LaCuO2 (space group P63/mmc) by TPSSh → calculated direct gap E_g,dir 3.471 eV
Hf3ZrO8 (space group P2/m) by r²SCAN → ΔH_f -3.74 eV per atom
Al5PSb4 (space group R3m) by PBEsol → calculated direct gap E_g,dir 0.285 eV
LuRu2 (space group Fd-3m) by WC → atomic volume 16.8 Å³ per atom
rutile tin dioxide (space group P42/mnm), sheared by +1.2% between the [001] and [110] axes by PBEsol → total energy per atom referenced to zero strain 0.490 meV/atom, shear component of the stress tensor 1.074 GPa
Ba1 Mg2 O3 (space group Immm) by HSE06 → calculated band gap E_g 4.70 eV
Be2 F5 Rb1 (space group C2) by PBEsol+D3(BJ) → atomic volume 13.6 Å³ per atom [measured: Be2 F5 Rb1 (P1): volume = 14.31 Å³/atom (diffraction)]
S1 Te1 Zn2 (space group R3m) by r²SCAN → lowest Γ-point phonon frequency excluding acoustic modes (imaginary reported as negative) 37.43 cm-1